DFT results

ordered Sc0.5In0.5N (I4_1/amd, No. 141) was studied in PBEsol, where its volume equals 11.9 Å³/atom.
Within r2SCAN+rVV10, the rhenium silver chloride ReAg2Cl6 (R-3, No. 148) (remark: not the ground state) is found to have a hole mass (harmonic mean over directions) of 1.605 m_e and a largest spin moment on one atom of 1.792 μB.
Within PBEsol, GeSiO4 (C2221) is found to have a formation energy of -2.25 eV/atom.
Within r2SCAN, the hafnium niobium carbide Hf3Nb3C4 (P3m1, No. 156) (at 12 GPa) is found to have a change in volume of -5.625 %.
tetragonal BaO3Ti (+1.5% biaxial strain in the (001) plane) was studied in HSE06, where its calculated band gap equals 3.26 eV. Experiment gives unstrained BaO3Ti (tetragonal, P4mm) a band gap of 3.3 eV.
wurtzite CdS was studied in Stillinger-Weber (force field), where its energy relative to the zinc blende structure equals 0.00 meV/atom.
Within r2SCAN, intermetallic NbFe (Cmmm, No. 65) (remark: not the ground state) is found to have a density of states within about 0.2 eV of the Fermi level of 0.675 states/eV per atom, a mean Fermi velocity of 5.462 10⁵ m/s, a spin polarisation near the Fermi level of -15.56 % and a largest spin moment on one atom of 2.342 μB.
Within PBE, ordered Hf0.25Ti0.75O2 (Cm, No. 8) is found to have a lattice constant a of 12.53 Å, a lattice constant b of 3.826 Å, a lattice constant c of 6.718 Å, a density of 4.849 g/cm³, a mean distance to the nearest neighbour of 1.882 Å and a β of the conventional cell of 106.9 °.
FeO3P (R3m, No. 160) (-0.5% biaxial strain in the (0001) plane) was studied in PBEsol, where its calculated band gap equals 0.86 eV.
Within revPBE, the barium calcium cadmium antimonide BaCaCd4Sb4 (P2/m, No. 10) (+4.5% uniaxial strain along [010], other dimensions held) is found to have a calculated band gap of 0.00 eV.
Within PBEsol, Ca3CS (Pm-3m) is found to have a formation energy of -0.52 eV/atom.
Al2AsGaP2 (P3m1, No. 156) (+1.5% biaxial strain in the (10-10) plane) was studied in PBE0@PBE, where its calculated smallest direct gap equals 2.777 eV.
Within PBEsol, intermetallic MnCoNi2 (Pmmm, No. 47) (-2.4% uniaxial strain along [100]) is found to have a lattice constant a of 2.402 Å, a lattice constant b of 3.552 Å, a lattice constant c of 4.929 Å, a density of 9.132 g/cm³, a mean distance to the nearest neighbour of 2.402 Å and a shortest distance from Co to its first shell of neighbours of 2.402 Å.
AlAs3GaIn2Sb (Cm, No. 8) (-1.5% uniaxial strain along [100]) was studied in PBEsol, where its volume equals 26.7 Å³/atom.
AlAs6B5 (P-6m2, No. 187) was studied in PBE+D3(BJ), where its electron effective mass equals 0.41 m_e.
Within PBEsol, intermetallic AuAg3 (Pmmn, No. 59) (+2.4% uniaxial strain along [010], other dimensions held) is found to have a mean distance to the nearest neighbour of 2.845 Å, a shortest distance from Ag to its first shell of neighbours of 2.845 Å and a longest distance from Ag to its first shell of neighbours of 2.937 Å.
2H-AsIn was studied in LDA, where its volume equals 27.6 Å³/atom. Measurements on AsIn (F-43m) find a volume of 27.79 Å³/atom (diffraction).
Within optB86b-vdW, zinc-blende CSi is found to have a calculated band gap of 1.41 eV. In experiments on CSi (F-43m), the band gap is 2.3 eV.
intermetallic MnFeCo3Pd3 (Pmmm, No. 47) (on the lattice of MnFeCo3Ni3) was studied in LDA (remark: doubtful), where its density of states within about 0.2 eV of the Fermi level equals 1.441 states/eV per atom, its spin polarisation near the Fermi level equals 10.04 % and its largest spin moment on one atom equals 2.304 μB.
Within r2SCAN, CoMnP2O8 (P21/m) is found to have a magnetic moment of 0.00 μB/atom.
CaMg7Ge4 (P-43m) was studied in HSEsol, where its calculated band gap equals 0.76 eV.
As2GaIn4Sb3 (R3m, No. 160) (+3% biaxial strain in the (001) plane, other dimensions held) was studied in PBE, where its mean distance to the nearest neighbour equals 2.770 Å, its shortest distance from Sb to its first shell of neighbours equals 2.735 Å and its longest distance from Sb to its first shell of neighbours equals 2.901 Å.
the tin silicide SnSi5 (I-4m2, No. 119) was studied in PBEsol, where its elastic Debye temperature equals 466.9 K.
Within optB88-vdW, Cd (R-3m, No. 166) is found to have a bulk modulus of 48 GPa. Experiment gives Cd (P63/mmc) a bulk modulus of 46.7 GPa (300 K).
Within PBE, the tungsten vanadium oxide WVO4 (I-4m2, No. 119) is found to have a density of states within about 0.2 eV of the Fermi level of 0.514 states/eV per atom, a spin polarisation near the Fermi level of 77.40 % and a largest spin moment on one atom of 2.020 μB.
GeHfO4 (Cmmm, No. 65) (-0.8% biaxial strain in the (010) plane) was studied in PBEsol, where its lowest optical phonon at the zone centre (negative if imaginary) equals 118.3 cm⁻¹, its mean electronic relative permittivity equals 4.634 and its long-wavelength refractive index (mean over directions) equals 2.153.
LiPSe2 (C2/m, No. 12) was studied in WC, where its formation energy equals -0.54 eV/atom.
Within LAK, a sheet of BiSb5Se9 (+2.4% uniaxial strain in its plane, at right angles to a shortest lattice vector) is found to have an electron effective mass of 0.15 m_e.
Within PET-OMat-S (machine-learned potential), As2Ga3Sb (Cm, No. 8) (+1.6% uniaxial strain along [001]) is found to have a volume of 26.1 Å³/atom.
the rubidium gold telluride RbAuTe2 (P6_3/mmc, No. 194) was studied in HSEsol, where its calculated band gap equals 0.00 eV.
intermetallic PdRuOs4 (Cmme, No. 67) was studied in MACE-MPA-0 (machine-learned potential), where its formation energy equals 0.59 eV/atom.
the hafnium tantalum tin sulfide HfTaSnS6 (P3m1, No. 156) (at 1 GPa) was studied in PBE+D3(BJ), where its change in volume equals -2.550 %.